Calculations on Cd5HgS2Se4 (P3m1) (+2.4% biaxial strain in the (0001) plane) with PET-OMAD-S (machine-learned potential) yield an average volume per atom of 28 Å3/atom. With SevenNet-l3i5 (machine-learned potential), we obtain for Sn2Al5 (I4/mmm) a lowest q = 0 optical phonon frequency ν_opt (minus sign if imaginary) of -39.06 cm⁻¹. With LDA, we obtain for cesium-I a C44 of 1.75 GPa and a Poisson's ratio ν_H in the Hill approximation of 0.332. In experiments on Cs (Im-3m), the C44 is 1.48 GPa (bcc, single crystal, 78 K) and the Poisson's ratio is 0.295. With LDA, we obtain for 2H-SiC (P63mc) a K_0 of 231 GPa. Experimentally, SiC (phase not stated) has a bulk modulus of 214 GPa (ceramic, armour-grade tile, density 3.152 g/cm3, ultrasonic). With LDA, we obtain for MgZn2O3 (Cm) (+2.4% uniaxial strain along [100], other dimensions held) a harmonic average of the effective mass of holes over crystal directions of 0.656 m0. Calculations on monoclinic K₂CoSiO₄ (Pc) with PBE+U yield a lattice parameter a of 5.561 angstrom, a b lattice parameter of 5.589 angstrom, a c of 9.674 angstrom and a conventional unit cell angle β of 125.0 °. Calculations on FeMg3S8 (R-3) with GGA-PBE yield an electron effective mass of 1.44 m0. With GGA-PBEsol, we obtain for orthorhombic TiV₂NbO₈ (Cmm2) ([001] axis strained uniaxially by -1%) a magnetization M of 0.2 μB/atom. With PET-OMat-S (machine-learned potential), we obtain for orthorhombic CdAl₁₁ (Amm2) a formation energy of 0.1 eV/atom. With PBE+U, we obtain for orthorhombic Cs₂LiVO₄ (Cmc2₁) (under biaxial strain of +2% in the (001) plane, other dimensions fixed) a calculated energy gap of 4.2 eV. Experiment gives Cs2LiVO4 (Cmc21) an optical gap of 3.7 eV (at an unstated temperature, by diffuse reflectance, on a polycrystalline sample). With LAK, we obtain for orthorhombic HfFe₆Ga₆ (Immm) (under biaxial strain of -1.5% in the (001) plane) a magnetization M of 1.1 μB/atom. Calculations on trigonal PbZrN₂ (P3m1) with PBE+D3(BJ) yield a formation energy of -0.6 eV/atom. With HSE, we obtain for tetragonal InGaAs₂ (P-4m2) (cell parameters taken from InGaSb₂) a calculated energy gap of 0.0 eV. Experimentally, unstrained Ga0.5In0.5As (alloy, F-43m) has a band gap of 0.81 eV. Calculations on tetragonal strontium zirconate (SrZrO₃) (P4mm) with r²SCAN yield a formation energy of -3.5 eV/atom. Experimentally, SrZrO3 (Pnma) has a formation enthalpy of -422.6 kcal/mol (298 K). With WC, we obtain for cubic LiPdSn₂ (Fm-3m) (cell parameters taken from LiPdGa₂) (remark: without LO-TO splitting) a highest Γ-point phonon frequency of 416 cm⁻¹. With r²SCAN, we obtain for rhombohedral Ca₆MgTl (R-3m) (under biaxial strain of +3% in the (0001) plane, other dimensions fixed) a N(E) within ~0.2 eV of E_F of 0.688 states/eV per atom, a strain-induced change in total energy of 9.964 meV per atom and a mean biaxial stress (tension positive) of 1.534 GPa. With r²SCAN, we obtain for monoclinic YLuSi₂O₇ (C2) ([001] axis strained uniaxially by +1.6%) a calculated energy gap of 5.4 eV. Calculations on MnFeP2 (Pmn21) with PET-OMat-S (machine-learned potential) yield a K_0 of 179 GPa. With revPBE, we obtain for orthorhombic NbTiO₄ (Cmmm) a N(E) within ~0.2 eV of E_F of 0.586 states/eV per atom. With GGA-PBE, we obtain for orthorhombic MgCoAu (Amm2) (P = 5 GPa) a lattice parameter a of 4.289 angstrom, a b lattice parameter of 8.461 angstrom, a c of 4.978 angstrom, a ρ of 10.30 g/cm³ and a mean distance to the closest neighbouring atom of 2.582 angstrom. Calculations on W2Cu (Fm-3m) with GGA-PBE yield a formation energy of 1.1 eV/atom. With LDA, we obtain for cubic cobalt hexafluorozirconate (Fm-3m) a N(E) within ~0.2 eV of E_F of 0.924 states/eV per atom, a spin polarization near the Fermi level of -100 % and a highest spin magnetic moment among all atomic sites of 2.670 μB. Calculations on tetragonal CoNi₂Ge₆ (I4/mmm) with PET-OMat-S (machine-learned potential) yield a K_0 of 119 GPa. With GGA-PBEsol, we obtain for Al3Ga3N4As2 (Amm2) (at 5 GPa) a N(E) within ~0.4 eV of E_F of 0.211 states/eV per atom. With SCAN, we obtain for hexagonal indium monosulfide (InS) (P6₃/mmc) (remark: doubtful: it includes the strain energy of another functional's geometry) a ΔE relative to P-6m2 of -1.37 meV per atom. Calculations on PbSnSTe (Pmm2) (+1.5% biaxial strain in the (001) plane) with r²SCAN yield a strain-induced change in total energy of 3.407 meV per atom and a mean biaxial stress (tension positive) of 1.158 GPa. Calculations on cubic Na₂LiScCl₆ (Fm-3m) with LDA yield a formation energy of -2.0 eV/atom. Calculations on calcite-type zinc carbonate ([0001] axis strained uniaxially by -3.6%) with PET-MAD-S 1.6 (machine-learned potential) (remark: without LO-TO splitting) yield a highest Γ-point phonon frequency of 1397 cm⁻¹. When unstrained ZnCO3 (R-3c) is measured, the highest zone-centre phonon is 1408 cm⁻¹ (powder, Raman). With GGA-PBEsol, we obtain for Si3TiO8 (P-43m) a formation energy of -2.1 eV/atom. Calculations on orthorhombic Nb₂WMoSe₈ (Imm2) with r²SCAN (remark: doubtful: it includes the strain energy of another functional's geometry) yield a formation energy of -0.8 eV/atom. With LDA, we obtain for tetragonal BaSr₂Hf₃O₉ (P4/mmm) a harmonic average of the effective mass of holes over crystal directions of 1.261 m0. With SevenNet-l3i5 (machine-learned potential), we obtain for tetragonal InGa₄As₅ (I-4m2) (under biaxial strain of -2% in the (110) plane) a strain-induced change in total energy of 5.367 meV per atom and a mean biaxial stress (tension positive) of -1.737 GPa.